DFT results

Calculations on Co3S4 [Fd-3m] with DFT (LDA) yield a volume per atom of 13 A^3/atom. Measurements on it find a volume of 14.91 Å³/atom (diffraction).

Calculations on CaIrO₃ [No. 63] with AM05 yield a magnetization M of 0.1 μB per atom. Experiment gives it a saturation moment per atom of 0.008 μB (polycrystal, 5 K, SQUID magnetometry).

With r²SCAN+D3, we obtain for CaFe₄Sb₁₂ skutterudite a volume per atom of 22 A^3/atom.

With r²SCANh, we obtain for bcc Ta a cell length a of 3.300 Å. Experiment gives it a = 3.3 Å (bcc, bulk).

Calculations on CaNb₂O₆ [No. 60] with HSE06+D3 (remark: of the electrons alone, at long wavelengths) yield a RI of 2.03 and an optical anisotropy Δn of 0.0944. Experiment gives CaNb2O6 (Pbcn) a refractive index of 2.07 (along a, alpha index).

Calculations on Mn7SiO12 [I41/acd] with r²SCANh yield a calculated direct band gap of 1.27 eV.

With HSE06+D3, we obtain for zircon-type YAsO4 [I41/amd] a volume per atom of 13 A^3/atom. Measurements on it find a volume of 12.40 Å³/atom (diffraction).

With revTPSS, we obtain for chalcopyrite AgGaSe₂ a calculated VBM–CBM gap of 0.5 eV. Measurements on it find a band gap of 1.7 eV (optical absorption edge).

Calculations on Td-WTe₂ with r²SCAN-L yield a formation energy from the elements of -0.1 eV/atom. In experiments on it, the formation enthalpy is -38 kJ/mol (single crystal, 298.15 K, fluorine combustion calorimetry).

With LAK, we obtain for CsTmCdTe₃ [No. 63] a volume per atom of 39 A^3/atom. Measurements on it find a volume of 36.54 Å³/atom (293 K, diffraction).

With optB88-vdW, we obtain for Na₂Ti₂As₂O [No. 139] a longitudinal elastic wave velocity of 5.20 km s⁻¹, a shear wave velocity of 2.79 km s⁻¹ and a Debye temperature (Θ_D) of 350 K.

Calculations on YCd₄O(BO₃)₃ [No. 8] with DFT-PBEsol yield a formation energy from the elements of -2.1 eV/atom.

Calculations on IrAs3 [Im-3] with vdW-DF-cx yield an elastic modulus C33 of 272 GPa, an elastic modulus C44 of 83.2 GPa and an elastic modulus C66 of 83.2 GPa.

With LAK, we obtain for cubic perovskite KMnF₃ [No. 221] (remark: in its own antiferromagnetic order) a magnetization M of 0.0 μB per atom.

With DFT-PBE, we obtain for Cs2AgVS4 [Fddd] a volume per atom of 33 A^3/atom. In the lab, it shows a volume of 30.87 Å³/atom (diffraction).

With revTPSS, we obtain for cubic NiSe₂ a cell length a of 5.850 Å. In experiments on NiSe2 (Pa-3), a = 5.95 Å (pyrite type).

With B3LYP, we obtain for Ba₃V₂O₈ [No. 166] a formation energy from the elements of -3.2 eV/atom.

Calculations on cubic Laves phase TaCo₂ with DFT (LDA) yield a volume per atom of 12 A^3/atom. In experiments on it, the volume is 12.59 Å³/atom (diffraction).

Calculations on huebnerite MnWO₄ with revTPSS (remark: in its own antiferromagnetic order) yield a magnetization M of 0.0 μB per atom.

Calculations on RbBO₂ [No. 167] with PET-OMATPES (a learned potential that was trained on r²SCAN), at its own relaxed structure and not DFT's yield a formation energy from the elements of -2.5 eV/atom. Experimentally, it has a formation enthalpy of -971 kJ/mol (298 K).

With B3LYP, we obtain for orthoferrite SmFeO3 [Pnma] (on the r2SCAN+U structure) (remark: 4f levels left out) a calculated direct band gap of 3.53 eV. Measurements on SmFeO3 (Pnma) find an optical gap of 2.06 eV.

With r²SCAN+D4, we obtain for B33 ZrPt a volume per atom of 19 A^3/atom. As measured, ZrPt (Pm-3m) has a volume of 18.13 Å³/atom (diffraction).

With DFT-HSE06, we obtain for CsTmZnTe₃ [No. 63] (on the r2SCAN+rVV10 structure) (remark: 4f levels left out) a calculated direct band gap of 2.11 eV.

Calculations on monoclinic CuF₂ [No. 14] with AM05 yield a volume per atom of 12 A^3/atom. In the lab, it shows a volume of 11.57 Å³/atom (diffraction).

With r²SCANh, we obtain for scheelite SrWO₄ [No. 88] (on the r2SCAN structure) a calculated VBM–CBM gap of 5.8 eV.

Calculations on cubic GeTe [Fm-3m] with DFT-HSE06 yield a volume per atom of 26 A^3/atom. When it is measured, the volume is 27.16 Å³/atom (diffraction).

With OFR2, we obtain for NaMnF₃ [No. 62] a cell length a of 5.723 Å, a b of 7.904 Å and a lattice parameter c of 5.458 Å. In experiments on NaMnF3 (Pnma), a = 5.747, b = 8.004, c = 5.548 Å (diffraction, on the paper's own axes).

Calculations on rutile-type FeF₂ with PBE+U yield a volume per atom of 13 A^3/atom. As measured, FeF2 (P42/mnm) has a volume of 12.17 Å³/atom (diffraction).

Calculations on corundum-type Rh₂O₃ (on the r2SCAN structure) with RPA yield a cohesive energy of 4.54 eV/atom.

Calculations on Tl₄Nb₂S₁₁ [No. 2] (on the r2SCAN+rVV10 structure) with HLE17 yield a calculated VBM–CBM gap of 1.3 eV.

Calculations on Tl₃PS₄ [No. 62] with DFT-PBE yield a formation energy from the elements of -0.4 eV/atom.

Calculations on wurtz-stannite Cu₂MgSiS₄ with BEEF-vdW yield a volume per atom of 19 A^3/atom. As measured, it has a volume of 18.83 Å³/atom (293 K, diffraction).